Computed values

Formula; Space group; Case; Theory; Remark; Result; experimental value
rock-salt indium phosphide; Fm-3m; -; PBE+D3(BJ); doubtful; electronic density of states near the Fermi level (within about 0.4 eV) 0.481 states/eV per atom; -
monoclinic TiMoNi4(1 1 0) surface; C2/m; 7.5 Å film; PBEsol; -; "mean nearest-neighbour (NN) spacing 2.437 Å; slab thickness between the outermost nuclei 6.358 Å; minimum nearest-neighbour distance 2.379 Å"; -
orthorhombic CoNi(0 0 1) surface; Pmmn; 8.5 Å film; PBEsol; -; vacuum work function 4.3 eV; -
trigonal CuZnS2(11-20) surface; P3m1; 7.5 Å film; r2SCAN; doubtful: it includes the strain energy of another functional's geometry; surface energy γ 0.5 J m-2; -
monoclinic PtCu2Al2; C2/m; -; PET-OMat-S (machine-learned potential); without LO-TO splitting; top zone-centre optical mode 309 cm⁻¹; -
hexagonal Ba2PtAuAs2; P-6m2; -; PW91; doubtful; electronic density of states near the Fermi level (within about 0.4 eV) 0.327 states/eV per atom; -
CdI2-type palladium ditelluride; -; -; PBEsol; -; "lattice parameter a 4.034 Å; cell parameter along the c axis 5.086 Å; density ρ 8.376 g/cm^3; mean nearest-neighbour (NN) spacing 2.697 Å; mean interatomic distance between tellurium and its 3 nearest neighbouring atoms 2.697 Å"; a = 4.037, c = 5.132 Å (merenskyite), density = 8.33 g/cm³ (Cd(OH)2 (C6) type, single crystal, pycnometry)
monoclinic PbGeSi4C4Sn2; Cm; -; PET-OMAD-S (machine-learned potential); -; bulk modulus 57 GPa; -
monoclinic In2SeS; P21/m; -; LDA; -; computed minimum direct band gap 1.080 eV; -
Mg3Sn; P63/mmc; neutral Mg interstitial, 24-atom cell, Sn-rich; r2SCAN; -; ΔEf 1.9 eV; -
zinc-blende silicon carbide; -; B atom occupying a Si lattice site, 1 in 16; PBEsol; -; "computed largest gap near EF 1.218 eV; computed HOMO-LUMO gap 0.000 eV"; undoped SiC (β (cubic, 3C), F-43m): band gap = 2.3 eV
Ga4As3Sb; Cm; (010) surface, 4.1 Å film; vdW-DF-cx; -; electron affinity (EA) 3.6 eV; -
monoclinic In5GaTe2Se4; Cm; -; PET-OMat-S+D3(BJ) (machine-learned potential); -; minimum optical phonon frequency ω_min at the Γ point (imaginary modes negative) 33.00 cm⁻¹; -
ScAl4GaN6; Cm; -; PET-OMAD-S (machine-learned potential); -; formation energy -1.2 eV per atom; -
hexagonal Ta2WN3; P-62m; -; PBEsol; -; bulk modulus 343 GPa; -
hexagonal tungsten disulfide; P63/mmc; isolated sheet, 2 layers; HSE06@PBE; -; computed band gap Eg 1.9 eV; WS2 (monolayer, P63/mmc): optical gap = 1.96 eV (monolayer, 300 K, photoluminescence)